Simulation summary

When MnCoSi in P-62m, #189 is calculated with r²SCAN, the volume is 12 Å³ per atom. When MnCoSi (Pnma) is measured, the volume is 12.34 Å³/atom (diffraction).
When TlCuRhCl6 in C2, #5 is calculated with r²SCAN+U+rVV10, the volume is 26 Å³ per atom.
We ran r²SCAN+rVV10 on C14H12N2O10Zn in P21/c and found that its volume is 9 Å³ per atom.
We ran r²SCAN on Zr4NSe5 in C2/m, #12 and found that its volume is 21 Å³ per atom.
When YMnNiP2 in I-4m2, #119 is calculated with r²SCAN, the volume is 15 Å³ per atom.
When C6H6Cl2N2Pt in P2_1/c, #14 is calculated with r²SCAN+rVV10, the volume is 12 Å³ per atom. In experiments on it, the volume is 12.42 Å³/atom (293 K, diffraction).
When TaNb2Zn in P4/mmm, #123 is calculated with r²SCAN, the volume is 17 Å³ per atom.
We ran r²SCAN+U on CrVCl4 in C2/c and found that its volume is 23 Å³ per atom.
We ran r²SCAN on Cu2MgTiSe4 in I-42m, #121 and found that its volume is 23 Å³ per atom.
We ran r²SCAN on CsPuTeO6 in Imma, #74 and found that its volume is 17 Å³ per atom.
We ran r²SCAN on CsNaOsO4 in I-4 and found that its volume is 23 Å³ per atom.
When Ba2Ga in Pnma is calculated with r²SCAN, the volume is 41 Å³ per atom.
When BaNiHfS3 in P2_1/m, #11 is calculated with r²SCAN, the volume is 21 Å³ per atom.
We ran r²SCAN+rVV10 on C15H17ClO in P21 and found that its volume is 9 Å³ per atom.
We ran r²SCAN on SrNiTiS3 in P2_1/m, #11 and found that its volume is 19 Å³ per atom.
When Hf6Sn2B in P-62m, #189 is calculated with r²SCAN, the volume is 20 Å³ per atom.
We ran r²SCAN+U on LuCuB5O10 in Ibam and found that its volume is 10 Å³ per atom. Experiment gives LuCuB5O10 (Iba2) a volume of 9.70 Å³/atom (diffraction).
We ran r²SCAN+U+rVV10 on InCrF3 in P-1, #2 and found that its volume is 15 Å³ per atom.
When Eu3O(OH)4 in P-3m1, #164 is calculated with r²SCAN+rVV10, the volume is 13 Å³ per atom.
When Rb2S2 in P-62m, #189 is calculated with r²SCAN+rVV10, the volume is 34 Å³ per atom. In experiments on Rb2S2 (R-3m), the volume is 39.38 Å³/atom (diffraction).
We ran r²SCAN on Hf2TaAl in P4/mmm, #123 and found that its volume is 19 Å³ per atom.
We ran r²SCAN on Mg3Pt12Sn in P4/mmm, #123 and found that its volume is 15 Å³ per atom.
We ran r²SCAN on Fe5B6 in Cmmm and found that its volume is 8 Å³ per atom.
When CPO-27-Cu (C8H2Cu2O6) is calculated with r²SCAN+rVV10, the volume is 22 Å³ per atom.
We ran r²SCAN+U+rVV10 on FeBr3 in P1, #1 and found that its volume is 32 Å³ per atom.
We ran r²SCAN on Ni6Ge2H in Fm-3m and found that its volume is 10 Å³ per atom.
When Ta3CoRu2 in Cmmm is calculated with r²SCAN, the volume is 15 Å³ per atom.
When TaVMo3 in Cmcm, #63 is calculated with r²SCAN, the volume is 16 Å³ per atom.
We ran r²SCAN+rVV10 on BaPd2Bi in Pmmn, #59 and found that its volume is 26 Å³ per atom.
We ran r²SCAN on Ni5Ga3 in Cmmm and found that its volume is 12 Å³ per atom. Measurements on Ni5Ga3 (Cmmm) find a volume of 11.92 Å³/atom (diffraction).
We ran r²SCAN+rVV10 on C17H14ClNO2 in P-1 and found that its volume is 10 Å³ per atom.
We ran r²SCAN+U on Mn2CrO4 in C2/c, #15 and found that its volume is 11 Å³ per atom.